Calculated properties

TiTa2Ru4Al, (110)-oriented film, roughly 9 Å in thickness, outermost Al sites occupied by Ga
functional: SOGGA
near-Fermi-level density of states (DOS, window half-width ≈ 0.2 eV): 0.547 states/eV per atom

tetragonal Ta3W4Cr [P4/mmm, tetragonal], (110)-oriented surface, 8.9 Å thick film
functional: GGA-PBEsol
remark: doubtful
near-Fermi-level density of states (DOS, window half-width ≈ 0.2 eV): 0.741 states/eV per atom

tetragonal Ba3Sn2 [P43212, tetragonal], (100)-oriented surface, 13.1 Å thick film
functional: vdW-DF3-opt1
remark: doubtful: it includes the strain energy of another functional's geometry
E_surf: 0.66 J m⁻²

orthorhombic HfZr3P3O [Immm, orthorhombic]
functional: GGA-PBEsol
formation energy from the elements: -1.55 eV atom⁻¹

monoclinic Y2O3 [C2/m, monoclinic]
functional: HISS
V/N: 13.4 Å3/atom
experiment: Y2O3 (Ia-3): volume 14.90 Å³/atom (295 K, diffraction)

Ti2Al [P63/mmc], (10-10) surface, 15.6 Å film
functional: HSE12s
near-Fermi-level density of states (DOS, window half-width ≈ 0.2 eV): 0.828 states/eV per atom

tetragonal Sr2FeReO6 [I4/m, tetragonal], (100)-oriented surface, 11.0 Å thick film
functional: HSE
remark: doubtful: this k-mesh is coarse for a metal
IP: 4.41 eV

tetragonal Rh3Pd [P4/mmm, tetragonal], (110)-oriented surface, 7.6 Å thick film
functional: r²SCAN
work function Φ: 5.09 eV

NaH3O2 [Pbca], sheet, 2 layers
functional: MS1
CBM depth below vacuum: 0.94 eV

VCo8 [I4/mmm]
functional: PBEsol+DMFT
largest local d moment surviving at long times in the paramagnet: 0.594 μ_B
largest instantaneous d-electron local moment: 1.888 μ_B

monoclinic Mg3Ni4P4 [C2/m, monoclinic]
functional: r2SCAN+rVV10
near-Fermi-level density of states (DOS, window half-width ≈ 0.4 eV): 0.398 states/eV per atom

cubic RuRhAl2 [Fm-3m, cubic], (110)-oriented surface, 8.4 Å thick film
functional: HSE
work function Φ: 4.71 eV